First-principles data

Task: estimate the PBE result for orthorhombic Pd2PbGe (space group #31).
Answer: theoretical band gap Eg 0.0 eV

Q: What does HSE06@PBE give for rhombohedral KLuS2 (space group #166)?
A: The theoretical band gap Eg is 3.4 eV.
Measurements on KLuS2 (R-3m) find an optical gap of 4.03 eV (at room temperature, by photoluminescence excitation, on Eu-doped single-crystalline platelets).

Task: estimate the vdW-DF-C09 result for a two-dimensional crystal of rhombohedral GeBiSbTe4 (space group #160) (layer number N = 1).
Answer: theoretical band gap Eg 0.9 eV
Experimentally, bulk GeBiSbTe4 (trigonal, R-3m) has a band gap of 0.2 eV.

Task: estimate the PBE result for a (100) slab of Pt2NiTe3 (~8 Å thick, indexed on the ordered crystal's axes, outermost Te replaced by Se).
Answer: theoretical band gap Eg 0.0 eV

Q: What does AM05 give for a (110)-oriented rock-salt ScN surface (space group #225) (7.9 Å thick layer)?
A: The theoretical band gap Eg is 0.0 eV.
In experiments on bulk ScN (Fm-3m), the band gap is 0.9 eV.

Q: What does HSE06 give for the (11-20) surface of Al2NP (space group R3m) (6.9 Å film)?
A: The theoretical band gap Eg is 2.2 eV.

Task: estimate the HSE06 result for the (11-20) surface of CuGaPCl (space group R3m) (7.7 Å film).
Answer: theoretical band gap Eg 2.9 eV

Q: What does r2SCAN give for a (11-20)-oriented rhombohedral InGa4As5 surface (space group #160) (8.1 Å thick layer)?
A: The theoretical band gap Eg is 1.3 eV.
In experiments on Ga0.8In0.2As (alloy, F-43m), the band gap is 1.13 eV (film, 300 K, direct; epitaxial single crystal on (100) GaAs, n = 1e17-1e18 cm-3, electroreflectance).